Q: What does MN12-SX give for Bi₂S₃ [#166]?
A: The theoretical smallest direct gap is 1.600 eV.
In experiments on Bi2S3 (Pnma), the smallest direct gap is 1.7 eV (electrodeposited film).

Q: What does DD-RSH-CAM give for F₃Li₂Rb [#139]?
A: The theoretical smallest direct gap is 13.74 eV.

Q: What does DFT-HSE06 give for ILiPbSe [#160]?
A: The theoretical smallest direct gap is 2.475 eV.

Task: estimate the evGW@r2SCAN result for K2GeCl6 [I4/m].
Answer: theoretical smallest direct gap 5.689 eV

Task: estimate the r2SCANh result for Cs₂Se₄TlV [#121] (uniaxial [110] strain of -2.25%).
Answer: theoretical smallest direct gap 2.507 eV, energy relative to the unstrained cell 0.145 meV/atom and uniaxial stress, positive in tension -0.056 GPa

Task: estimate the DFT-PBEsol result for Rb2SBr6 [Fm-3m].
Answer: theoretical smallest direct gap 1.618 eV

Task: estimate the DFT-HSE06 result for LiLuTe₂ [#166].
Answer: theoretical smallest direct gap 3.179 eV and hole mass (harmonic mean over directions) 0.321 m_e

Q: What does QSGW give for AlN [F-43m] (+1.5% uniaxial strain along [111])?
A: The theoretical smallest direct gap is 6.650 eV.
In the lab, AlN (F-43m) shows a smallest direct gap of 5.93 eV (film, spectroscopic ellipsometry).

Task: estimate the TASK result for Hg₂SnTe₄Zn [#160].
Answer: theoretical smallest direct gap 0.874 eV

Task: estimate the DD-PBE0 result for Mg₂OS [#59].
Answer: theoretical smallest direct gap 4.884 eV

Q: What does r2SCAN+SOC give for KRbS₄Sb₂ [#5] (-0.8% (001) biaxial strain)?
A: The theoretical smallest direct gap is 1.875 eV.

Task: estimate the HISS result for CdS₂SeZn₂ [#21] (+1% (001) biaxial strain).
Answer: theoretical smallest direct gap 2.376 eV, energy relative to the unstrained cell 1.525 meV/atom and mean in-plane stress, positive in tension 1.202 GPa

Q: What does HSE06+D3(BJ) give for HfSTe [#166] (remark: doubtful: the gap is so narrow that the bands may be crossed or inverted)?
A: The theoretical smallest direct gap is 1.038 eV.

Task: estimate the r2SCAN+rVV10 result for CdS₄Se₂Zn₅ [#156] (constrained to the MgZn₅S₄Se₂ lattice).
Answer: theoretical smallest direct gap 1.341 eV

Task: estimate the HISS result for NaBeAs [P-6m2].
Answer: theoretical smallest direct gap 2.350 eV

Q: What does HISS+SOC give for cubic BaO₃Zr (applied [110]–[001] shear of +4.5%)?
A: The theoretical smallest direct gap is 5.490 eV.
As measured, unstrained BaO3Zr (cubic perovskite, Pm-3m) has a smallest direct gap of 4.89 eV (UV-visible transmittance).